Computed values

monoclinic CoRuSi2 [P21, no. 4], -4.5% biaxial strain in the (001) plane / r²SCAN / density of electronic states g(E) within roughly 0.2 eV on either side of the Fermi level 0.632 states/eV per atom
tetragonal F2TaTe [P4/mmm, no. 123] / SevenNet-l3i5 (machine-learned potential) / Hill-averaged shear modulus GH 37.13 GPa / aggregate Young's modulus Y (VRH) 97.52 GPa / elastic stiffness constant C11 243.0 GPa / elastic stiffness constant C12 11.38 GPa / elastic stiffness constant C13 9.90 GPa / elastic stiffness constant C33 235.6 GPa
monoclinic CaCd2Mg2S6Zn [Cm, no. 8] / PBEsol (remark: doubtful) / harmonic mean of the directional hole effective masses 0.690 m0
Si2N2O [Cmc21], +2% uniaxial strain along [100] / PBE / volume 12.3 Å³ per atom [expt.: unstrained Si2N2O (Cmc21): volume 11.70 Å³/atom (diffraction)]